Calculated properties

trigonal InAl₅N₄P₂ (P3m1, No. 156) by DFT-r2SCAN -> energy of formation -0.9 eV per atom
monoclinic HfTiS₄ (C2/c, No. 15) by SevenNet-l3i5 (machine-learned potential) (remark: doubtful: it includes the strain energy of another functional's geometry) -> energy of formation -1.4 eV per atom
hexagonal HfTiSi (P6̄2m, No. 189) by DFT-r2SCAN -> energy of formation -0.8 eV per atom
orthorhombic YSc₂AlN₄ (Cmmm, No. 65) by DFT-PBEsol -> energy of formation -1.8 eV per atom
trigonal HfSnS₂Te₂ (P3m1, No. 156) by DFT-r2SCAN (remark: doubtful: it includes the strain energy of another functional's geometry) -> energy of formation -0.8 eV per atom
cubic Mg₂Si (Fm3̄m, No. 225) by DFT (LDA) -> energy of formation -0.2 eV per atom [lab value: formation enthalpy -67 kJ/mol, or -0.23 eV/atom]
LaBi2O4I (P4/mmm) by DFT-PBEsol -> energy of formation -2.0 eV per atom
orthorhombic InGa₂N₃ (Imm2, No. 44) by DFT-PBEsol -> energy of formation -0.4 eV per atom
CrAlGa3 (R-3m) by SCAN -> energy of formation -0.1 eV per atom
tetragonal Y₆Pd₂Li₃Ag (I4mm, No. 107) by SCAN (remark: doubtful: it includes the strain energy of another functional's geometry) -> energy of formation -0.4 eV per atom
akimotoite (MgSiO3) (R-3) by HSE06+D3(BJ) (remark: doubtful: it includes the strain energy of another functional's geometry) -> energy of formation -3.0 eV per atom [lab value: formation enthalpy -1490 kJ/mol (ilmenite, 298 K)]
orthorhombic InGa₃As₂P₂ (Amm2, No. 38) by SG4 -> energy of formation -0.2 eV per atom
RbLi2SeCl (I4mm) by DFT-HSE06 -> energy of formation -1.6 eV per atom
ZrSn3SSe7 (P3m1) by PET-OMat-S+D3(BJ) (machine-learned potential) -> energy of formation -0.6 eV per atom
rhombohedral BeHgMg₂S₄ (R3m, No. 160) by DFT (LDA) -> energy of formation -1.0 eV per atom
NbIr3Si4 (R3) by optB88-vdW (remark: doubtful: it includes the strain energy of another functional's geometry) -> energy of formation -0.4 eV per atom
TaNb2N3 (P63/mmc) by DFT (LDA) -> energy of formation -1.6 eV per atom
monoclinic SrCa₂Te₂Se (C2/m, No. 12) by DFT-HSE06 -> energy of formation -2.0 eV per atom
Hf2V3NbN6 (P-6m2) by r2SCAN+rVV10 (remark: doubtful: it includes the strain energy of another functional's geometry) -> energy of formation -1.4 eV per atom
monoclinic Al₃InPAs₃ (Cm, No. 8) by AM05 (remark: doubtful: it includes the strain energy of another functional's geometry) -> energy of formation -0.2 eV per atom
hexagonal NaAlAsH (P6₃mc, No. 186) by rSCAN -> energy of formation -0.6 eV per atom
VMo2S5Se (P3m1) by DFT-r2SCAN (remark: doubtful: it includes the strain energy of another functional's geometry) -> energy of formation -1.0 eV per atom
LaCuGa (C2/m) by r2SCAN+rVV10 -> energy of formation -0.5 eV per atom
trigonal Pt₂Al₃ (P3̄m1, No. 164) by DFT-PBEsol -> energy of formation -1.0 eV per atom [lab value: formation enthalpy -475 kJ/mol (quoted from the de Boer and Pretorius compilations)]